Calculated properties

formula; symmetry; case; measured; functional; remark; result
ordered Ba0.5Sr0.5HfO3; Fm-3m, cubic; -; -; WC; -; harmonic mean of the directional hole effective masses 1.192 m_0
Pb2RuNbO6; P4/mbm, tetragonal; -; -; DFT (LDA); doubtful: it includes the strain energy of another functional's geometry; formation energy -1.87 eV atom⁻¹
Cu2CdSiSe4; I-4, tetragonal; -; -; PET-MAD-S 1.6 (machine-learned potential); -; "second-order elastic constant C44 32.33 GPa; Poisson's ratio (Voigt–Reuss–Hill average) 0.332; polycrystalline longitudinal sound velocity 4.184 km/s; polycrystalline transverse sound velocity 2.096 km/s; θ_D from the mean sound velocity 247.9 K"
In3P2As; P3m1; -; -; DFT-r2SCAN; -; calculated E_gap 0.67 eV
ordered MgZr0.5Ti0.5O3; P4/mmm, tetragonal; -; -; DFT-PBEsol; doubtful; harmonic mean of the directional hole effective masses 1.578 m_0
ordered Ga0.5Al0.5P; P3m1, trigonal; -; -; AM05; -; average volume per atom 20.3 Å3/atom
BaSnHf2O6; P4/mmm; -; -; SevenNet-0 (machine-learned potential); -; formation energy -2.94 eV atom⁻¹
sphalerite-type cadmium selenide; -; ε_biax = -1.5% in the (111) plane; unstrained CdSe (P63mc): volume = 28.05 Å³/atom (diffraction); PBE+D4; -; average volume per atom 28.4 Å3/atom
Sn4Si4C5Ge3; P3m1; -; -; rev-vdW-DF2; -; "lattice parameter along the a axis 3.447 Å; c 26.91 Å; mass density 5.189 g/cm3; mean distance to the closest neighbouring atom 2.104 Å; shortest C nearest-neighbour distance 1.842 Å; distance from C to its farthest first-shell neighbor 2.171 Å"
TiCrAlC; P-6m2, hexagonal; P3m1 ordered phase, 0% dissimilar pairs; -; MACE-MPA-0 (machine-learned potential); -; incompressibility 161 GPa
wurtzite indium nitride; -; -; volume = 15.39 Å³/atom (diffraction); r2SCAN+rVV10; -; average volume per atom 15.5 Å3/atom
ordered Sn0.5Si0.5O2; Cmmm, orthorhombic; (010) in-plane biaxial strain of +1.5%, no out-of-plane cell relaxation; -; GW (G₀W₀@PBE); -; calculated minimum direct energy gap 3.598 eV
LaTiPt2; Fm-3m; -; -; DFT-PBE; "not the ground state; doubtful"; maximum site-projected spin moment 0.937 Bohr magnetons
ordered W0.5Mo0.5Se2; Pmma, orthorhombic; ε_biax = +1% in the (001) plane; -; PBE+D3(BJ); -; "distance from Mo to its farthest first-shell neighbor 2.535 Å; strain component in the direction normal to (001) -0.262 %"
ScGe2SbSe5; P3m1, trigonal; -; -; DFT-r2SCAN; doubtful; m_e* 0.29 m_0
ordered In0.25Ga0.75BO3; R32, rhombohedral; -; -; DFT-PBEsol; doubtful; harmonic mean of the directional hole effective masses 3.323 m_0
CaCl2; Fm-3m; +1% biaxial strain in the (001) plane; -; PBE+D4; -; "E(ε) − E(0) 1.584 meV atom⁻¹; mean in-plane stress (negative in compression) 1.001 GPa"
W3SnS7Se; P3m1, trigonal; at the lattice parameters of W3VS7Se; -; rev-vdW-DF2; -; density of states N(E) averaged over approximately E_F ± 0.4 eV 0.132 states/eV per atom
ordered Hg0.2Zn0.8S; R3m, rhombohedral; -; -; DFT-PBEsol; without LO-TO splitting; highest-frequency Γ mode without LO–TO splitting 339 cm^-1
RuCoNi2Si8; R-3m; -; -; MACE-MPA-0 (machine-learned potential); -; formation energy -0.39 eV atom⁻¹
NaCaAlAs2; Pmmm, orthorhombic; -; -; PBE+D4; doubtful: the k-mesh, or the interpolation on it, may be too coarse; density of states N(E) averaged over approximately E_F ± 0.2 eV 0.482 states/eV per atom
cubic cadmium fluoride; -; under 12 GPa; CdF2 (Fm-3m) at ambient pressure: volume = 13.03 Å³/atom (diffraction); PBE+D3; -; average volume per atom 12.4 Å3/atom
Sr3MgPtO6; R-3c, rhombohedral; -0.8% axial strain in the [1-100] direction; -; DFT-PBE; doubtful; m_e* 5.49 m_0
NiAs-type chromium antimonide; -; -; band gap = 0 eV (metallic, no gap); DFT (LDA); -; calculated E_gap 0.00 eV